Calculated properties

compound  symmetry  system  functional  remark  result
Sc3Si  P4_2/n  -  r2SCAN  -  average volume per atom 21.6 Å³/atom
HoNiBi  F-43m  -  r2SCANh  4f moments left out  magnetization M 0.00 μB per atom
Tm3Cu3Sb4  I-43d  -  HSE06  4f levels left out  theoretical band gap 0.68 eV
Dy12Ge5S28  P1  -  r2SCAN+rVV10  4f moments left out  magnetization M 0.00 μB per atom
TiTaSbO6  Cc  -  HSE06  -  average volume per atom 12.3 Å³/atom
Zn2GaO2N  P6_3mc  -  HSE06  -  theoretical band gap 2.50 eV
Ca2Pd2Cd  Immm  point defect V_{Ca}^0, Ca-rich  r2SCAN  -  formation enthalpy 2.43 eV
TcBe4Cd3Sn8P16  I-4  -  r2SCAN  the magnetic order is undecided  magnetization M 0.02 μB per atom
ScZr2Si2  P4/mbm  (100) slab  r2SCAN  -  surface energy 1.89 J/m^2
SrMgAg2  Pnma  -  r2SCAN+rVV10  -  average volume per atom 25.0 Å³/atom
Co3Pt7  C2/m  -  r2SCAN+rVV10  -  volumetric mass density 18.19 g/cm^3; energy relative to competing phases 24 meV atom⁻¹; cohesive energy (E_coh) 5.90 eV per atom; density of states at the Fermi energy 0.83 per eV per atom
Ga4SnSb2Te  I-42m  point defect Li_{i}  a hydrogen-like model (on r2SCAN+rVV10's band mass)  a hydrogen-like estimate  donor CTL below the CB minimum 0.00 eV; ionization energy of the deepest defect level, measured from the nearer band edge 0.00 eV
Sn6SiO8  F-43m  -  a search for surface states (r2SCAN)  the crystal distorts in a learned potential  theoretical energy depth to which empty surface states extend into the bandgap 0.00 eV; theoretical extent of occupied surface states into the band gap 0.17 eV; theoretical total in-gap energy width of surface states 0.17 eV
Zr3CBi  Cmcm  -  r2SCAN  -  incompressibility 125 GPa
Ca3GaAs3  Pnma  -  HSE06  -  theoretical band gap 1.01 eV
Cr2TiO8  C2/m  -  HSE06, on the structure from r2SCAN+rVV10, of the electrons alone, at long wavelengths  -  n (HSE06) 2.203; HSE06 birefringence 0.310
AcMg2Si2  P4/mmm  -  r2SCAN  -  magnetization M 0.00 μB per atom
grumiplucite (Bi2HgS4)  C2/m  (11-1) surface  r2SCAN+rVV10  -  surface energy 0.52 J/m^2
W4Ni2C  Fd-3m  -  r2SCAN  -  volumetric mass density 16.17 g/cm^3; energy relative to competing phases 2 meV atom⁻¹; cohesive energy (E_coh) 7.05 eV per atom; density of states at the Fermi energy 0.52 per eV per atom
CuHgInTe3  C222_1  point defect Sb_{Te}  the study of a defect (r2SCAN+rVV10, against HSE06's band edges)  -  defect formation energy E_f (E_F at midgap, most favorable chemical potentials) 0.58 eV
Mg2HgCdS4  I-42m  -  a hybrid's calculation of manganese's light (HSE06 ΔSCF on r2SCAN+U's structure, scaled to measurement)  -  Mn²⁺ emission energy 2.119 eV
CsHgBi  P6_3/mmc  -  r2SCAN+rVV10  -  magnetization M 0.00 μB per atom
Na5YO4  Immm  -  HSE06  -  theoretical band gap 3.54 eV
TbNiGe  Pnma  (101) slab  RPBE  -  energy of hydrogen adsorption with the revised Perdew–Burke–Ernzerhof (RPBE) functional -0.671 eV; E_ads of CO (RPBE) -1.67 eV; energy of adsorption of H minus that of CO using the Hammer–Hansen–Nørskov revised PBE (RPBE) functional 1.00 eV